Compound & Space group & Case & Method & Remark & Result & experiment \\
\hline
zinc-blende CdTe & F-43m & neutral Te-site vacancy, 32-atom cell & PBE0@PBE & - & theoretical max. energy gap near E$_{F}$ 2.426 eV; theoretical gap between the highest occupied and lowest unoccupied levels 2.426 eV & undoped CdTe (zincblende, F-43m): band gap = 1.43 eV (298 K) \\
ordered Al$_{0.75}$Ga$_{0.25}$As & P-43m & - & mBJ & - & theoretical max. energy gap near E$_{F}$ 1.886 eV; theoretical gap between the highest occupied and lowest unoccupied levels 1.886 eV & Al0.75Ga0.25As (alloy, F-43m): band gap = 2.0 eV (300 K, indirect, Schottky barrier photoresponse) \\
CdBeSeTe & P3m1 & Bi atom occupying a Se lattice site, 1 in 9 & r2SCAN0 & doubtful & theoretical max. energy gap near E$_{F}$ 1.272 eV; net spin magnetization integrated over the cell 1 μB & - \\
Y$_{3}$Au$_{3}$Sb$_{4}$ & I-43d & Hg atom occupying an Au lattice site, 8.33% Hg & optB88-vdW & - & theoretical max. energy gap near E$_{F}$ 0.614 eV; theoretical gap between the highest occupied and lowest unoccupied levels 0.000 eV & - \\
Ba$_{2}$CaWO$_{6}$ & I4/m & - & HSE06 & - & theoretical max. energy gap near E$_{F}$ 4.412 eV; theoretical gap between the highest occupied and lowest unoccupied levels 4.412 eV & optical gap = 3.6 eV (at room temperature, from the onset of optical absorption) \\
columbite TiO$_{2}$ & - & N atom occupying an O lattice site, 1 in 16 & PBEsol & - & theoretical max. energy gap near E$_{F}$ 1.522 eV; theoretical gap between the highest occupied and lowest unoccupied levels 0.715 eV & TiO2 (Pbcn): band gap = 3.18 eV (powder, nanostructure, valence-loss EELS and UV-VIS diffuse reflectance) \\
GeSSe & C2 & Si substituting for Ge, 1 in 12 & PBE+D3(BJ) & - & theoretical max. energy gap near E$_{F}$ 1.675 eV; theoretical gap between the highest occupied and lowest unoccupied levels 1.675 eV & - \\
ordered InSe$_{0.5}$S$_{0.5}$ & Pmn2$_{1}$ & - & HSE06@PBE & doubtful & theoretical max. energy gap near E$_{F}$ 1.417 eV; theoretical gap between the highest occupied and lowest unoccupied levels 1.417 eV & - \\
Cu4InGa3O8 & C2/m & neutral Cu-on-Ga antisite (site 1 of 2), 32-atom cell & HSEsol & - & theoretical max. energy gap near E$_{F}$ 1.060 eV; theoretical gap between the highest occupied and lowest unoccupied levels 0.563 eV; largest atomic spin magnetic moment 0.966 μB & - \\
AuBr & - & Te atom occupying a Br lattice site in a sheet, 12.5% Te & HSE06 & - & theoretical max. energy gap near E$_{F}$ 1.876 eV; theoretical gap between the highest occupied and lowest unoccupied levels 0.240 eV; net spin magnetization integrated over the cell 1 μB; largest atomic spin magnetic moment 0.431 μB & - \\
Sn$_{3}$S$_{5}$Se & P3m1 & neutral Se antisite on the S site (site 1 of 5), 36-atom cell & PBE+D3(BJ) & - & theoretical max. energy gap near E$_{F}$ 0.765 eV; theoretical gap between the highest occupied and lowest unoccupied levels 0.765 eV & - \\
ordered Na$_{0.75}$Li$_{0.25}$S & P3m1 & N atom occupying a S lattice site (site 4 of 8), 12.5% N & HSE06 & - & theoretical max. energy gap near E$_{F}$ 0.244 eV; theoretical gap between the highest occupied and lowest unoccupied levels 0.000 eV; net spin magnetization integrated over the cell 1 μB; largest atomic spin magnetic moment 0.523 μB & - \\